Calculated properties

Formula, Space group, System, Functional, Remark, Result, experimental value
Ge3SiC4, P-6m2, +1% uniaxial strain along [11-20], GFN1-xTB (tight binding), doubtful: it relaxed to a cell whose proportions differ from the given one's by over 8%, electron band mass 0.57 m0, -
tetragonal Fe₅Si₂Ge, "I4/mmm, no. 139", -, GGA-PBEsol, -, E_f -0.35 eV atom⁻¹, -
trigonal gold titanium fluoride Au₂TiF₆, "P3̄1m, no. 162", -, LDA, -, frequency of the lowest Γ-point optical mode (negative values denote imaginary frequencies) 17.08 cm^-1, -
Cs3MoO3F3, R3, -, PET-MAD-S 1.6+D3(BJ) (machine-learned potential), -, Hill shear modulus 9.19 GPa; isotropic Young's modulus in the Voigt–Reuss–Hill (VRH) scheme 25.32 GPa; elastic tensor component C11 46.79 GPa; elastic tensor component C12 30.74 GPa; elastic tensor component C13 27.95 GPa; elastic tensor component C33 43.42 GPa, -
Ca2Fe2Pb2C, C2/m, -, r²SCAN, -, electronic density of states near the Fermi level (within about 0.2 eV) 0.527 states/eV per atom, -
monoclinic C₅FeSe₅, "C2/c, no. 15", (100)-plane biaxial strain: -1%, DD-RSH-CAM, -, calculated min. direct gap 2.917 eV, -
tetragonal RhPd₃Cu₄ intermetallic, "I4/mmm, no. 139", -, MACE-MPA-0 (machine-learned potential), -, volume per atom 13.7 Å³/atom, -
orthorhombic vanadium cobalt silicide V₅Co₆Si, "Cmmm, no. 65", -, GGA-PBEsol, -, electronic density of states near the Fermi level (within about 0.4 eV) 1.067 states/eV per atom; spin polarization near the Fermi level 31.39 %; largest atomic spin magnetic moment 1.155 μB, -
monoclinic CuS (copper(II) sulphide), "C2/c, no. 15", -, LDA, -, electronic density of states near the Fermi level (within about 0.4 eV) 0.380 states/eV per atom, -
orthorhombic Y₂TaCo₂ intermetallic, "Immm, no. 71", "under biaxial strain of +3% in the (001) plane, other dimensions fixed", SOGGA, -, electronic density of states near the Fermi level (within about 0.2 eV) 0.948 states/eV per atom; ΔE vs. the undeformed cell 27.72 meV per atom; half-trace of the in-plane stress tensor (compression negative) 7.524 GPa, -
orthorhombic barium scandium gold telluride BaScAuTe₃, "Cmcm, no. 63", -, GGA-PBEsol, -, calculated band gap 0.16 eV, -
orthorhombic lanthanum osmium rhodium silicide La₂OsRhSi₄, "Amm2, no. 38", +2% uniaxial strain parallel to [100], r²SCAN, -, electronic density of states near the Fermi level (within about 0.2 eV) 0.418 states/eV per atom; ΔE vs. the undeformed cell 4.312 meV per atom; stress along the uniaxial loading direction (positive for tension) 3.264 GPa, -
tetragonal calcium tantalum platinum silicide Ca₂TaPt₄Si₃, "P4̄m2, no. 115", -, MS-B86bl, -, volume per atom 18.1 Å³/atom, -
MgZn2O3, I-4m2, -, GGA-PBEsol, -, "frequency of the lowest Γ-point optical mode (negative values denote imaginary frequencies) 115.6 cm^-1; relative permittivity ε_r (electronic contribution, averaged over directions) 4.221; n_avg (long-wavelength limit, mean over directions) 2.055", -
trigonal RbLiMoO₄ (lithium rubidium molybdate), "P31c, no. 159", (0001)-plane biaxial strain: +0.5%, HSE, -, volume per atom 18.6 Å³/atom, -
Fe3Pt, P4/mmm, -, HSE, doubtful: it includes the strain energy of another functional's geometry, E_f -0.27 eV atom⁻¹, -
orthorhombic Hf₃FeCu intermetallic, "Fmmm, no. 69", -, GGA-PBEsol, -, volume per atom 17.3 Å³/atom, -
orthorhombic rubidium aluminum sulfide RbAlS₂, "Ama2, no. 40", -, TASK, doubtful, electron band mass 0.55 m0, -
monoclinic magnesium cadmium copper oxide MgCd₂Cu₂O₅, "Cm, no. 8", -, GGA-PBEsol, not the ground state, average nearest-neighbor distance at the 4-coordinate Cu site 1.938 angstrom, -
rhombohedral iridium ruthenium telluride Ir₃RuTe₈, "R3̄, no. 148", -, PBEsol+DMFT, -, max. long-lived d moment (PM state) 0.133 μB; largest equal-time local magnetic moment of any d shell 1.310 μB; quasiparticle mass enhancement factor m*/m_b 1.026, -
tetragonal Sr₃Zn intermetallic, "P4/mmm, no. 123", "under biaxial strain of +3% in the (001) plane, other dimensions fixed", PET-MAD-S 1.6 (machine-learned potential), -, ΔE vs. the undeformed cell 8.676 meV per atom; half-trace of the in-plane stress tensor (compression negative) 1.025 GPa, -
monoclinic GeO₂ (germanium(IV) oxide), "C2/m, no. 12", -, r²SCAN, -, calculated band gap 2.94 eV, "GeO2 (rutile, P42/mnm): band gap = 4.68 eV"
orthorhombic NiSeO₃ (nickel(II) selenite), "Pnma, no. 62", (001)-plane biaxial strain: -4.5%, TM, not the ground state, net spin moment 0.40 μ_B/atom, -
rhombohedral copper molybdenum bromide Cu₂MoBr₆, "R3̄, no. 148", -, rev-vdW-DF2, -, calculated band gap 0.00 eV, -
monoclinic AgCu₄NiSn₂ intermetallic, "Pm, no. 6", (010)-plane biaxial strain: +2%, GGA-PBEsol, -, volume per atom 14.7 Å³/atom, -
cubic potassium zinc chloride KZnCl₃, "Pm3̄m, no. 221", -, GGA-PBEsol, -, E_f -1.47 eV atom⁻¹, -
cubic cesium lithium indium chloride Cs₂LiInCl₆, "Fm3̄m, no. 225", -, r²SCAN, -, density ρ 3.620 g/cm3; average nearest-neighbor distance 2.769 angstrom; cell length a 10.33 angstrom; average nearest-neighbor distance at the 6-coordinate In site 2.537 angstrom, -
InGaZnO4, R3m, +1.5% shear strain between [11-20] and [1-100], mBJ, -, calculated band gap 2.92 eV, "unstrained InGaZnO4 (R-3m): band gap = 3.27 eV (powder, optical gap)"
rhombohedral BaGe₇P₁₂, "R3̄, no. 148", -, SCAN, doubtful: it includes the strain energy of another functional's geometry, E_f -0.20 eV atom⁻¹, -
CuAuInAlTe4, I-4, -, optPBE-vdW, -, volume per atom 31.5 Å³/atom, -
Sr4N2FCl, R-3m, -, PET-MAD-S 1.6 (machine-learned potential), -, volume per atom 21.1 Å³/atom, -
orthorhombic BiSbOS₂, "Cmc2₁, no. 36", -, GGA-PBEsol, -, electron band mass 0.61 m0, -